We ran PBEsol on B3N2P (I-4m2) (ε_[100] = +3%, uniaxial) and found that its theoretical smallest direct gap is 1.258 eV.
We ran PBEsol on Mg2AgAlS4 (I-42m) and found that its bulk modulus is 65 GPa.
We ran LDA on ordered Sr0.5Ca0.5ZrN2 (P4mm) and found that its hole mass (harmonic mean over directions) is 0.527 m_e.
Experimentally, unstrained MnO (Fm-3m) has a highest zone-centre phonon of 267 cm⁻¹ (295 K, infrared reflectivity). We ran HISS on manganese monoxide (MnO) (P63mc) (keeping the CdO lattice) (remark: without LO-TO splitting) and found that its highest zone-center phonon is 426 cm⁻¹.
When CdGe3I8 (R-3m) is calculated with LDA, the elastic constant C33 is 25.64 GPa, the elastic constant C44 is 6.18 GPa, the highest zone-centre vibration of the computed cell is 181.3 cm⁻¹ and the Poisson's ratio (Hill average) is 0.281.
We ran SCAN+rVV10 on NbS2 (C2/m) and found that its volume is 19.4 Å³ per atom.
When MgTi2Sn (P4/mmm) (on the lattice of MgSc2Sn) is calculated with r2SCAN, the mean distance to the nearest neighbour is 3.132 Å and the mean distance from the Ti site to its 12 nearest neighbours is 3.158 Å.
When NbAgCo3Ni (R3m) is calculated with BEEF-vdW, the density of states within about 0.4 eV of the Fermi level is 1.114 states/eV per atom, the spin polarisation near the Fermi level is -45.59 % and the largest spin moment on one atom is 1.189 μB.
In experiments on unstrained CdIn2S4 (Fd-3m), the smallest direct gap is 2.47 eV (300 K, photovoltaic effect). We ran PBE0+SOC on cadmium indium sulfide (CdIn2S4) (I-42m) (+4.5% shear deformation between [001] and [100]) and found that its theoretical smallest direct gap is 2.962 eV.
We ran HSE06 on Ir2B (P63/mmc) and found that its formation energy is -0.22 eV per atom.
When MgMn6Se5Te2 (R3m) (keeping the MgZn6Se5Te2 lattice) is calculated with PBEsol+DMFT, the theoretical band gap is 1.97 eV.
When ZrAuIn2 (P4/mmm) is calculated with MACE-MPA-0 (machine-learned potential), the bulk modulus is 97 GPa.
When LuGeS (P4/nmm) is calculated with r2SCAN, the lattice constant a is 3.706 Å, the lattice constant c is 8.598 Å, the density is 7.866 g/cm³, the mean distance to the nearest neighbour is 2.683 Å and the mean distance from Ge to its 4 nearest neighbours is 2.620 Å.
When TiNi2 (Cmcm) (ε_[010] = +1%, uniaxial) is calculated with MEAM (force field) (remark: doubtful: it relaxed to a cell whose proportions differ from the given one's by over 8%), the energy relative to the unstrained cell is 0.599 meV/atom and the uniaxial stress, positive in tension is 1.484 GPa.
When CsAuCaTe2 (Cmme) is calculated with r²SCAN+rVV10, the hole mass (harmonic mean over directions) is 0.899 m_e.
We ran r2SCAN on Cd2HgSeTe2 (C2) and found that its lattice constant a is 7.680 Å, its lattice constant b is 4.498 Å, its lattice constant c is 10.34 Å, its density is 7.079 g/cm³, its mean distance to the nearest neighbour is 2.691 Å and its β of the conventional cell is 94.02 °.